DFT results

| Compound | Space group | Case | Theory | Remark | Result | experiment |
|---|---|---|---|---|---|---|
| rhombohedral cadmium tin oxide (CdSnO3) | R32 | - | RPBE | doubtful: it includes the strain energy of another functional's geometry | E_f -1.18 eV/atom | - |
| monoclinic CuSbS2O8 | Pm | -1.6% isotropic strain within the (001) plane | DFT-PBEsol | - | atomic volume 12.6 Å³ per atom | - |
| hexagonal hafnium boride (HfB2) | P6/mmm | in the unit cell of TiB2 | DFT (LDA) | - | density of electronic states g(E) within roughly 0.2 eV on either side of the Fermi level 0.094 states/eV per atom | - |
| rhombohedral BaTiO3 | R3m | - | PET-OMAD-S (machine-learned potential) | - | atomic volume 12.8 Å³ per atom | volume = 12.83 Å³/atom (diffraction) |